Simulation summary

SnBr4 (P21/c) by r2SCAN+rVV10 -> calculated energy band gap 2.90 eV
crystal of CuI grown at anion share 0.81 and a temperature of 350 °C, with sulfur doping of 10^16.5 per cm³ by VASP (PBEsol with hybrid band edges) -> common logarithm of the number of holes per cubic centimeter 19.22, acceptor level measured from the valence-band edge 0.327 eV, log₁₀ of the charge carried by compensating defects in e per cm³ 18.07, log₁₀ solid solubility (cm⁻³) 18.57, chemical potential excess over saturation -0.131 eV
F7LuZr (P-1) by r²SCAN -> net spin moment 0.00 μB/atom
Pb3Pd5Rb (P4/mmm) by r²SCAN -> ρ 9.73 g/cm3, signed distance to the hull of all other phases (positive above) 14 meV atom⁻¹, atomization energy per atom 3.61 eV atom⁻¹, density of states at the Fermi energy 0.22 per eV per atom
CaLuPd2 (P4/mmm) by r²SCAN -> ρ 8.54 g/cm3, signed distance to the hull of all other phases (positive above) 19 meV atom⁻¹, atomization energy per atom 4.47 eV atom⁻¹, density of states at the Fermi energy 0.44 per eV per atom
Al3Li2O8Sb (R-3m) by r²SCAN -> compression modulus 150 GPa
Cs2CuHS2 (P21/m) by r2SCAN+rVV10 -> net spin moment 0.00 μB/atom
CrO9SU (P21/c) by HSE06 -> calculated energy band gap 3.76 eV
BiI3 (Cmcm), (010) surface by optB86b-vdW -> surface energy σ 0.14 J m-2
I2Rb (P4/mmm) by r2SCAN+rVV10 -> volume per atom 47.4 Å³/atom
Cd2F6Hg (P-3m1) by r2SCAN+rVV10, averaged at 300 K -> ⟨mh*⟩ 4.22 mₑ
La2NdAl6 (P6/mmm) by r²SCAN -> density of states at the Fermi energy 0.511 per eV per atom
O1-cobalt dioxide by r²SCAN -> ρ 4.92 g/cm3, atomization energy per atom 4.47 eV atom⁻¹
crystal of MoSe2 grown at anion share 0.7 and a temperature of 900 °C, with niobium doping of 10^20.55 per cm³ by our DFT code (r2SCAN) -> common logarithm of the number of holes per cubic centimeter 20.55, log₁₀ solid solubility (cm⁻³) 20.85, chemical potential excess over saturation -0.178 eV
F3HPb (P21/m) by HSE06 -> calculated minimum direct band gap 6.35 eV
H in W with 20 ppm Ti at 270 °C by GGA-PBE -> binding energy of the trap 0.322 eV
Ge5Ti6 (Ibam) by r²SCAN -> net spin moment 0.00 μB/atom
LiSr3SbO6 (R-3c) by r²SCAN -> volume per atom 14.1 Å³/atom
NaBiO3 (R3c) by r²SCAN -> volume per atom 13.2 Å³/atom; vs measured: NaBiO3 (R-3): volume 14.31 Å³/atom (diffraction)
IInTe (P21/c), (100)-oriented surface by r2SCAN+rVV10 -> surface energy σ 0.11 J m-2
Cs5GdO4 (P21) by r²SCAN (remark: the magnetic order is undecided) -> maximum local magnetic moment 6.80 Bohr magnetons, saturation magnetic polarisation Js 0.28 T, E(lowest non-FM order) − E(FM) 0.0 meV per magnetic atom
LuNaTe2 (R-3m) by r²SCAN -> ρ 6.14 g/cm3, signed distance to the hull of all other phases (positive above) -102 meV atom⁻¹, atomization energy per atom 3.99 eV atom⁻¹
RhS2Tl (R-3m) by r²SCAN -> ΔHf -0.52 eV atom⁻¹
SiC: 4H-SiC with 3 C removed, structure 9da753 by our DFT code (PBEsol) -> energy relative to the initial configuration 0.13 eV